At the DFT code (PBEsol) level, Si: silicon with 1 As and 3 Si added, in charge state +2, structure eb02e0 shows a net change in energy since the start of 0.50 eV.
At the DFT-PBE level, a (0001)-oriented surface of hexagonal CsLi2Pt3 (P6/mmm) shows a vacuum work function of 1.91 eV.
At the HSE06, with the vacuum from r²SCAN+rVV10 level, a (100)-oriented surface of monoclinic SnS2Cl2 (P2_1/c) shows a HSE06 ionization potential of the most stable surface of 7.67 eV and a depth of the HSE06 conduction band minimum below the vacuum level of 5.18 eV.
At the VASP (PBEsol, Makov-Payne) level, Si-doped AlGaN (85% Al, [Si] = 10^18 cm⁻³) grown at 1050 °C with Δμ(N) = −1 eV shows a base-10 logarithm of the conduction-band electron density in cm⁻³ of 17.78 and a thermodynamic supersaturation of the donor impurity of -0.174 eV.
At the DFT code (PBEsol) level, In2O3: In2O3 with 3 O removed, in charge state +2, structure 1e139e shows a net change in energy since the start of -0.02 eV.
In experiments on ZrGeTe (P4/nmm), the volume is 21.42 Å³/atom (diffraction). At the r²SCAN+rVV10 level, tetragonal ZrGeTe (P4/nmm) (nonmagnetic calculation) shows an average volume per atom of 22.8 Å3/atom.
According to DFT-r2SCAN, monoclinic Ba2Pd2Pb (C2/c) has a D_calc of 8.01 g/cm3, an E_coh of 3.68 eV atom⁻¹ and a N(EF) of 0.627 per eV per atom.
According to our DFT code (r²SCAN), Ge with 50% Si, doped with 10^20 cm⁻³ Ga, grown at 700 °C has a log10 of the hole concentration in cm⁻³ of 20.00, a log₁₀ of the solubility C_sol in cm⁻³ of 20.49 and a supersaturation of the dopant of -0.234 eV.
According to r²SCAN+rVV10, monoclinic Ba2Sb2O5 (P2_1/c) has an average volume per atom of 17.5 Å3/atom.
According to r²SCAN+rVV10, a (10-1)-oriented surface of monoclinic CdTeO4 (cadmium tellurate) (P2_1/c) has a surface energy of 1.33 J m-2.
At the DFT-PBE level, orthorhombic Hg2In3As3Se2 (C222_1) (nonmagnetic calculation) shows a D_calc of 6.22 g/cm3, an E_coh of 2.39 eV atom⁻¹ and a N(EF) of 0.01 per eV per atom.
At the r²SCAN+rVV10 level, triclinic Li3TcO5 (P1) shows an E_form of -1.87 eV atom⁻¹.
According to NEVPT2, trigonal AlWReO8 (P3m1) has an E(⁴T_2) of Cr³⁺ of 1.93 eV and a Cr(III) ⁴T1(F) vertical excitation energy of 2.92 eV.
At the DFT code (r²SCAN) level, diamond (C), doped with 10^20.05 cm⁻³ B and 10^18 cm⁻³ N, grown at 1700 °C with 10^−1 bar of hydrogen, annealed at 600 °C (remark: hydrogen from H2 or its compound with the anion, whichever gives it the lower chemical potential; in holes, at the solubility limit; an upper limit) shows a log₁₀(doping limit/cm⁻³) of 0.0000.
According to PBEsol line-up and work functions (HSE06 valence edge cancels), platinum on a film of 2 AlP atomic layers on (110)-oriented GaP has an index of interface behavior S of 0.12.
At the DFT code (PBE, 216 sites) level, NV (charge state −1, cap = 2 × Sn, side = C) in zinc-blende SiC with strain components (+2%, +1%, −2%) shows a ZFS parameter D of 596.0 MHz, an E of 269 MHz and a Fermi contact interaction for carbon-13 at C1 of 48.9 MHz.
At the RPBE level, Rh/Ir(111) under +2% strain at 100 °C and 100 Pa (remark: counted from water less hydrogen) shows an O adsorbate energy of 0.62 eV.
According to DFT-r2SCAN, orthorhombic Y2AcPd (Pnma) has a D_calc of 6.77 g/cm3, an energy relative to competing phases of 37 meV per atom, an E_coh of 4.40 eV atom⁻¹ and a N(EF) of 0.90 per eV per atom.
According to DFT-PBE, half-Heusler lanthanum platinum bismuthide has an average volume per atom of 28.2 Å3/atom.
According to r²SCAN+U, triclinic Sr6Ni4Ga2O17 (P-1) has a D_calc of 5.54 g/cm3 and an energy relative to competing phases of 40 meV per atom.
At the DFT-PBE level, orthorhombic LiIr3 (Imm2) shows a D_calc of 17.46 g/cm3, an energy relative to competing phases of -56 meV per atom, an E_coh of 6.08 eV atom⁻¹ and a N(EF) of 0.75 per eV per atom.
At the r²SCAN+rVV10 level, a (0001)-oriented surface of rhombohedral ZnSb2F12 (zinc hexafluoroantimonate) (R-3) shows an E_vac − E_VBM (semilocal DFT) of 11.18 eV and an electron affinity χ from a semilocal functional of 6.16 eV.
At the DFT-r2SCAN level, AgS2 (Pnnm) shows an E_form of -0.08 eV atom⁻¹.
At the r²SCAN, against HSE06's band edges level, the point defect Ge_As in orthorhombic CsAsO2 (caesium metaarsenite) (Pbcm) shows a donor level below the CBM of 3.94 eV, an energy of the defect's acceptor level (E_VBM = 0) of 2.20 eV, a deepest defect energy level (above the VBM or below the CBM, whichever is closer) of 2.20 eV and a classical barrier for nonradiative carrier capture of 0.59 eV.